DFT results

intermetallic BaAu₂Cd₃ in No. 12 was studied in r²SCAN, with independent particles, where its film's extinction coefficient k at 193 nm equals 1.23 and its film's refractive index n at 193 nm equals 0.78.
Within r2SCAN meta-GGA, the (103) surface of SrZn2Ge2 in I4/mmm is found to have a surface energy of 0.57 J/m2.
Mg2TeSe in P-4m2 was studied in r2SCAN meta-GGA, where its volume equals 29.9 Å³/atom.
Experiment gives HgSe (F-43m) a bulk modulus of 53.8 GPa. cinnabar-type mercury selenide was studied in r²SCAN+rVV10, where its bulk modulus equals 25 GPa.
In experiments on Sr3Ti2O7 (I4/mmm), the volume is 12.92 Å³/atom (diffraction). Ruddlesden–Popper Sr3Ti2O7 in I4/mmm was studied in r²SCANh, where its volume equals 12.8 Å³/atom.
TaFePt6 in P4/mmm was studied in r2SCAN meta-GGA, where its bulk modulus equals 256 GPa.
ZnMnGa4Se8 in P-4 was studied in r²SCAN+rVV10, where its free path beyond which half of the heat is carried at 300 K by the Boltzmann equation in r2SCAN equals 102.2 nm and its share of the heat-carrying phonons' scattering that is by four-phonon collisions at 300 K by the Boltzmann equation in r2SCAN equals 8.0 %.
Within ensemble Monte Carlo (on r²SCAN's valleys corrected by HSE06), Cu2ZnSiSe4 in Pmn21 is found to have a maximum drift velocity of electrons of 1.51 10⁷ cm/s, a mean velocity of electrons over their first 50 nm at 100 kV/cm of 3.16 10⁷ cm/s and a drift velocity of electrons at 100 kV/cm of 0.91 10⁷ cm/s.